{"compound": "In2AlGa3N6", "space_group": "P31m", "method": "GGA-PBEsol", "volume [Å³/atom]": 12.5}
{"compound": "CoMn", "space_group": "Pm-3m", "method": "GGA-PBEsol", "volume [Å³/atom]": 11.2}
{"compound": "ordered Zr0.25Ti0.75O2", "space_group": "P-4m2", "method": "PET-MAD-S 1.6 (machine-learned potential)", "volume [Å³/atom]": 12.1}
{"compound": "CuPr2S4", "space_group": "I4/mmm", "system": "2 GPa", "method": "MACE-MPA-0 (machine-learned potential)", "volume [Å³/atom]": 21.1}
{"compound": "ordered BaHf0.5Zr0.5O3", "space_group": "P4/mmm", "system": "+4.5% [100] uniaxial strain", "method": "PET-OMat-S (machine-learned potential)", "volume [Å³/atom]": 15.4}
{"compound": "ordered Nb0.5Ta0.5Mo", "space_group": "Fm-3m", "method": "PET-OMat-S (machine-learned potential)", "volume [Å³/atom]": 16.9}
{"compound": "AgMgP2", "space_group": "P-6m2", "system": "6 GPa", "method": "PET-MAD-S 1.6 (machine-learned potential)", "volume [Å³/atom]": 18.6}
{"compound": "HfZrO4", "space_group": "P-4m2", "method": "RPBE", "volume [Å³/atom]": 11.7}
{"compound": "CaF2", "space_group": "Fm-3m", "method": "PET-OMAD-S (machine-learned potential)", "volume [Å³/atom]": 13.3, "observed": "volume 13.50 Å³/atom (100 K, diffraction)"}
{"compound": "Ti3SrBa2O9", "space_group": "Amm2", "method": "MACE-MPA-0 (machine-learned potential)", "volume [Å³/atom]": 13.1}
{"compound": "SnGe2O6", "space_group": "C2", "method": "TPSS", "volume [Å³/atom]": 15.8}
{"compound": "Hf3SiCN3", "space_group": "P4mm", "method": "r²SCAN", "volume [Å³/atom]": 11.5}
{"compound": "NiCoFeMn", "space_group": "Pmm2", "system": "-0.8% [100] uniaxial strain", "method": "MEAM (force field)", "volume [Å³/atom]": 11.5}
{"compound": "10H-zinc sulphide", "system": "-1.6% biaxial strain parallel to (0001)", "method": "GGA-PBE", "volume [Å³/atom]": 19.7, "observed": "unstrained ZnS (10-layer polytype, P63mc): volume 19.76 Å³/atom (diffraction)"}
{"compound": "CuPt-ordered InP0.5As0.5", "system": "-1.5% biaxial strain parallel to (0001)", "method": "PET-OMAD-S+D3(BJ) (machine-learned potential)", "volume [Å³/atom]": 25.5}
{"compound": "CuZr3", "space_group": "Pm-3m", "system": "-1% [111] uniaxial strain", "method": "r²SCAN", "volume [Å³/atom]": 19.9}